| formula | symmetry | system | measured | functional | remark | result |
|---|---|---|---|---|---|---|
| C6H8N8O8 | C2/m | at 6 GPa | - | HSE06+D3 | - | theoretical smallest direct gap 1.844 eV; hole mass (harmonic mean over directions) 0.908 m_e |
| Mg3Al2S5Se | R3 | - | - | r2SCAN | - | theoretical smallest direct gap 3.383 eV |
| ZnS | P3m1 | - | ZnS (zincblende, F-43m): band gap = 3.7 eV (300 K) | GLLB-SC | - | theoretical smallest direct gap 3.667 eV |
| ZrSiS4 | I4_1/amd | at 2 GPa | - | rSCAN | - | theoretical smallest direct gap 2.103 eV |
| MgO | Pm-3m | at 4 GPa | MgO (Fm-3m) at ambient pressure: band gap = 7.7 eV (approximate) | DD-RSH-CAM | - | theoretical smallest direct gap 7.228 eV |
| Si2H4O2SSe | Pc | at 1 GPa | - | optB88-vdW | - | theoretical smallest direct gap 3.359 eV |
| Sr3PbHf2O9 | P-3m1 | - | - | HSE06 | - | theoretical smallest direct gap 4.992 eV; median energy of the optical transitions 9.688 eV |
| Mg2AsN3 | Cmc21 | - | - | vdW-DF-C09 | - | theoretical smallest direct gap 2.917 eV |
| elemental fluorine (F) | Cmce | at 4 GPa | - | B3LYP | - | theoretical smallest direct gap 6.340 eV |
| AuSi6F5 | Cmcm | - | - | LC-ωPBE | doubtful | theoretical smallest direct gap 5.262 eV; median energy of the optical transitions 7.971 eV |
| C3H9ClSi | P2_1/m | at 0.5 GPa | - | rVV10 | - | theoretical smallest direct gap 5.732 eV |
| HgMoF6 | P6_3/mmc | - | - | rev-vdW-DF2 | - | theoretical smallest direct gap 0.595 eV |
| ditantalum pentoxide (Ta2O5) | Cmmm | - | Ta2O5 (Amm2): band gap = 4.0 eV (powder, diffuse reflectance) | DSH | - | theoretical smallest direct gap 5.272 eV |
| HfZrTi2O8 | Cm | under biaxial strain of -1.6% in the (001) plane | - | GLLB-SC | - | theoretical smallest direct gap 5.187 eV |
| CdI2-type silicon(IV) sulfide | - | - | - | HSE06+D3(BJ) | - | theoretical smallest direct gap 2.858 eV |
| LaCuO2 | P6_3/mmc | - | - | HSE06 | - | theoretical smallest direct gap 4.008 eV; median energy of the optical transitions 8.855 eV |